{"formula": "Ge4SSe2Te", "sg": "Pm, monoclinic", "case": "uniaxially strained by +1% along [010], zero transverse strain", "xc": "rev-vdW-DF2", "average electron effective mass [mₑ]": 0.23}
{"formula": "barium carbide", "sg": "R-3m, rhombohedral", "xc": "PBE", "formation enthalpy [eV per atom]": 0.08, "experiment": "BaC2 (I4/mmm): formation enthalpy -0.259 eV/atom (298.15 K)"}
{"formula": "orthorhombic tridymite (silica)", "sg": "C2221, orthorhombic", "case": "biaxial ε_∥ = +2%, (001) plane", "xc": "SCAN", "calculated minimum vertical band gap [eV]": 5.954, "experiment": "unstrained SiO2 (P42/mnm): optical gap 8.75 eV (single crystal, 290 K, optical absorption threshold)"}
{"formula": "Sn2PbBaO6", "sg": "P4/mmm, tetragonal", "xc": "r²SCAN", "remark": "doubtful", "mean atomic volume [Å³ per atom]": 13.9}
{"formula": "Ba2ZrNbO6", "sg": "P4/mmm", "xc": "PBE", "mass density [g/cm^3]": 6.295, "average nearest-neighbor distance ⟨d_NN⟩ [angstrom]": 2.242, "length of lattice vector a [angstrom]": 5.914, "c-axis length [angstrom]": 4.185, "avg. NN distance at the Nb site (6 neighbors) [angstrom]": 2.062}
{"formula": "WSSe", "sg": "R3m", "xc": "PBE+D3(BJ)", "mean atomic volume [Å³ per atom]": 18.5}
{"formula": "Bi2Sb2P3I3", "sg": "Cm, monoclinic", "xc": "PBEsol", "average DOS within approximately ±0.2 eV of the Fermi level [states/eV per atom]": 0.306}
{"formula": "RuTiCl6", "case": "sheet", "xc": "AM05", "conduction band minimum below the vacuum level [eV]": 4.82}
{"formula": "ZrCl4", "sg": "P2/c", "xc": "optB88-vdW", "calculated minimum vertical band gap [eV]": 3.598}
{"formula": "In5GaN6", "sg": "P3m1, trigonal", "xc": "PBEsol", "mean atomic volume [Å³ per atom]": 14.8}
{"formula": "GeSiC", "sg": "P3m1", "xc": "r²SCAN", "mean atomic volume [Å³ per atom]": 16.1}
{"formula": "hexagonal close-packed nickel", "xc": "SevenNet-l3i5 (machine-learned potential)", "remark": "without LO-TO splitting", "highest phonon wavenumber at q = 0 (without LO–TO splitting) [1/cm]": 293}